Simulation summary

[HLE16] CdRbP (P-6m2, hexagonal) (remark: doubtful): mean electronic dielectric constant ε_∞ = 6.742, n_avg (long-wavelength limit, mean over directions) = 2.597
[HSE06+D3] CaN2Cl2 (C2/m, monoclinic), biaxially strained by +1.6% in the (001) plane: maximum distance from N to its first-shell neighbors = 1.102 Å, strain perpendicular to the (001) plane = -1.191 %
[r2SCAN-L] TaMoCo2 (Cmmm): ΔE_f = 0.02 eV/atom
[r²SCAN] Zn8SeTe7 (P3m1, trigonal): computed minimum vertical band gap = 1.210 eV
[r2SCAN+D4] Lu2O2Te (P-3m1, trigonal), biaxially strained by +1% in the (10-10) plane: E_strained − E_unstrained = 2.413 meV atom⁻¹, direction-averaged in-plane stress σ_ip (positive for tension) = 2.155 GPa
[GLLB-SC] BiS2 (P2_1, monoclinic): computed E_g = 1.84 eV [experiment: BiS2 (monoclinic high-pressure phase, C2/m): band gap 1.1 eV (powder, UV-Vis-NIR spectroscopy)]
[r2SCAN-L] Os2SrO6 (P-31m, trigonal) (remark: doubtful: the gap is so narrow that the bands may be crossed or inverted): computed minimum vertical band gap = 0.132 eV
[HSE12s] SnGe5C2 (Cmm2, orthorhombic), at 8 GPa: computed E_g = 0.00 eV
[B3LYP] SnZnAgNaS4 (I-4, tetragonal): computed E_g = 2.19 eV
[HSE] CMo2 (P-3m1): volume per atom = 12.2 Å3/atom
[GGA-PBEsol] NiPdIn2 (P4/mmm, tetragonal), shear strain of +4.5% between the [001] and [100] directions: DOS within ~0.2 eV of E_F = 0.401 states/eV per atom, mean carrier speed at the Fermi energy = 7.827 10⁵ m/s, E_strained − E_unstrained = 6.341 meV atom⁻¹, tangential stress = 2.876 GPa
[PET-OMat-S (machine-learned potential)] Ca2BaBr6 (P-31m, trigonal): elastic stiffness constant C44 = 9.82 GPa, ν_VRH = 0.338, polycrystalline P-wave velocity = 2.917 km s⁻¹, polycrystalline transverse sound velocity = 1.442 km s⁻¹, Debye temperature (elastic) = 143.2 K
[r2SCAN+rVV10] SnTiSSe3 (P3m1, trigonal), at 1.5 GPa: volume per atom = 22.6 Å3/atom
[GGA-PBEsol] ZnNaSb (F-43m, cubic) (remark: without LO-TO splitting): highest-frequency Γ mode without LO–TO splitting = 207 1/cm
[GGA-PBEsol] BeMgPH (P3m1, trigonal): bulk elastic modulus = 73 GPa
[GGA-PBEsol] Al4GaN5 (I4/m, tetragonal), at 4 GPa: lowest zone-centre optic mode frequency (negative when imaginary) = 243.1 1/cm, lattice thermal conductivity at room temperature, averaged over x, y and z = 32.59 W/(m K), 300 K lattice thermal conductivity (LTC) transverse to the c axis = 32.77 W/(m K), phonon thermal conductivity along the c-axis at room temperature = 32.24 W/(m K), isotopically pure lattice thermal conductivity κ_pure at room temperature, averaged over x, y and z = 32.84 W/(m K)